Simulation summary

crystal & space group & case & functional & remark & result & lab value \\
\hline
B$_{2}$AsP & No. 26 & - & HSE06 & - & hole effective mass (harmonic mean over directions) 0.313 m0 & - \\
Fe3Co & Pmmn & - & PBEsol & doubtful & formation energy from the elements 0.01 eV/atom & - \\
intermetallic Ba$_{2}$HgSn & No. 123 & - & PET-MAD-S 1.6 (machine-learned potential) & - & bulk modulus B$_{0}$ 34 GPa & - \\
palladium nickel platinum silicide Pd$_{2}$NiPtSi$_{2}$ & No. 115 & 1 + 1 superlattice & MACE-MPA-0 (machine-learned potential) & - & G$_{VRH}$ 42.94 GPa; VRH-averaged elastic modulus E 119.4 GPa; frequency of the highest optical mode at Γ in the computed cell 436.8 1/cm; Poisson's ratio (Voigt–Reuss–Hill average) 0.390; longitudinal wave speed c$_{L}$ in a polycrystal 4.813 km/s; transverse acoustic velocity v$_{T}$ in polycrystalline form 2.043 km/s & - \\
ZrTa2NiSi4 & Pm & - & LDA & doubtful: it includes the strain energy of another functional's geometry & formation energy from the elements -0.49 eV/atom & - \\
ruthenium silicide Ru$_{2}$Si & No. 62 & - & MS-PBEl & doubtful: it includes the strain energy of another functional's geometry & formation energy from the elements -0.38 eV/atom & - \\
AgInS2 & R3m & - & r2SCAN & - & cell volume per atom 24.8 Å3/atom & AgInS2 (R-3m): volume 19.76 Å³/atom (diffraction) \\
rock-salt InSe & No. 225 & - & r2SCAN & - & cell volume per atom 25.2 Å3/atom & - \\
V2RuPt & Pmmm & 2 + 2 superlattice & vdW-DF-cx & - & N(E) within ~0.4 eV of E$_{F}$ 1.130 states/eV per atom & - \\
Sn3Pb3SeSTe4 & No. 6 & periodic 1/1 multilayer & HSE06 & - & formation energy from the elements -0.39 eV/atom & - \\
silver copper gold bromide AgCuAuBr$_{4}$ & No. 82 & - & vdW-DF3-opt2 & - & N(E) within ~0.4 eV of E$_{F}$ 0.828 states/eV per atom & - \\
lanthanum praseodymium copper oxide LaPrCu$_{2}$O$_{6}$ & No. 155 & 1 + 1 superlattice & PBEsol & - & N(E) within ~0.4 eV of E$_{F}$ 0.801 states/eV per atom; spin polarization around the Fermi energy 63.20 %; largest single-site spin moment (m$_{max}$) 1.488 μ_B & - \\
lanthanum yttrium gold oxide LaYAu$_{2}$O$_{4}$ & No. 187 & 2 + 2 superlattice & PBEsol & - & cell volume per atom 17.6 Å3/atom & - \\
lithium gold phosphide LiAuP$_{2}$ & No. 9 & - & N12 & - & hole effective mass (harmonic mean over directions) 0.345 m0 & - \\
thallium rubidium lithium telluride TlRbLi$_{2}$Te$_{2}$ & No. 99 & - & r2SCAN & - & hole effective mass (harmonic mean over directions) 0.451 m0 & - \\
Pt6FeCr & No. 123 & periodic 1/1 multilayer & PBEsol & - & formation energy from the elements -0.20 eV/atom & - \\
Ba$_{2}$Mg$_{4}$Au$_{2}$ZnCd & No. 99 & 2 + 2 superlattice & PBEsol & doubtful & N(E) within ~0.4 eV of E$_{F}$ 0.582 states/eV per atom & - \\
intermetallic ZnCoPd$_{6}$ & No. 187 & 1 + 1 superlattice & PBEsol & - & D$_{calc}$ 11.32 g/cm³; average nearest-neighbor distance 2.678 angstrom; unit-cell parameter a 5.403 angstrom; unit-cell parameter c 4.426 angstrom; avg. distance from Zn to its 12 NNs 2.703 angstrom; avg. distance from Co to its 12 NNs 2.697 angstrom & - \\
copper aluminum gallium telluride Cu$_{2}$AlGaTe$_{4}$ & No. 7 & 2 + 2 superlattice & HSE06 & - & D$_{calc}$ 5.514 g/cm³; average nearest-neighbor distance 2.606 angstrom; unit-cell parameter a 7.380 angstrom; b lattice parameter 8.583 angstrom; unit-cell parameter c 7.381 angstrom; lattice angle β of the conventional cell 108.9 deg & - \\
Ti2Pb & Cmcm & - & r2SCAN & - & formation energy from the elements -0.11 eV/atom & - \\
ordered Mg$_{0.5}$Zn$_{0.5}$O & No. 156 & 2 + 2 superlattice & HSE06 & - & G$_{VRH}$ 49.53 GPa; VRH-averaged elastic modulus E 132.4 GPa; Poisson's ratio (Voigt–Reuss–Hill average) 0.336; longitudinal wave speed c$_{L}$ in a polycrystal 6.870 km/s; transverse acoustic velocity v$_{T}$ in polycrystalline form 3.413 km/s; θ$_{D}$ from elastic constants 499.7 K & - \\
intermetallic Ca$_{2}$La$_{2}$Zn$_{2}$Al & No. 166 & 2 + 2 superlattice & PBEsol & - & formation energy from the elements -0.12 eV/atom & - \\
potassium gallium sulfide KGaS$_{2}$ & No. 5 & - & r2SCAN & - & theoretical energy band gap 3.62 eV & - \\
intermetallic Nb$_{4}$FeCu & No. 127 & 2 + 2 superlattice & r2SCAN & - & formation energy from the elements 0.09 eV/atom & - \\